Calculated properties

C₂GdPd₂ (Fddd, #70) / PBE+U / volume 14.6 Å³ per atom
BrF₂NY₂ (P6̄m2, #187), at 4.5 GPa / PET-OMAD-S (machine-learned potential) / volume 16.5 Å³ per atom
GeSb₂Se₄ (I4̄m2, #119), at 4 GPa / PBEsol / volume 23.9 Å³ per atom
CoGe₂IrMn₂ (P6̄m2, #187), -1% biaxial strain in the (0001) plane / PBEsol / volume 12.7 Å³ per atom
B2 CoAl (Pm-3m) / PET-OMat-S (machine-learned potential) / volume 11.6 Å³ per atom
GeHfSi (F222, #22) / PBE / volume 17.2 Å³ per atom
AuZn₃ (P6̄m2, #187) / AM05 / volume 14.9 Å³ per atom [measured: AuZn3 (Pm-3n): volume 15.43 Å³/atom (diffraction)]
CoNiSi₄ (R3̄m, #166), -1.5% uniaxial strain along [0001] / PET-OMat-S (machine-learned potential) / volume 12.9 Å³ per atom
zincblende GaSb (F4̄3m, #216), +3% uniaxial strain along [110] / LDA / volume 28.0 Å³ per atom
AlGa₂InO₆ (Cm, #8), +0.75% biaxial strain in the (010) plane / PBEsol / volume 11.2 Å³ per atom
Fe₂Pt₂SbSn (R3m, #160) / PET-OMat-S (machine-learned potential) / volume 19.6 Å³ per atom
CaCdF4 (R-3m), +1.5% biaxial strain in the (10-10) plane / PET-OMat-S (machine-learned potential) / volume 14.1 Å³ per atom
N₂NaNb (R3̄m, #166) / SCAN / volume 12.0 Å³ per atom
AlLaO₆PbTi (F4̄3m, #216), +2% uniaxial strain along [001] / MACE-MPA-0+D3(BJ) (machine-learned potential) / volume 11.7 Å³ per atom
Cl₂CuLi (R3̄m, #166), at 6 GPa / r²SCAN+D3(BJ) / volume 14.7 Å³ per atom
TiHfCN (R3m), -1% uniaxial strain along [11-20] / PET-MAD-S 1.6 (machine-learned potential) / volume 10.9 Å³ per atom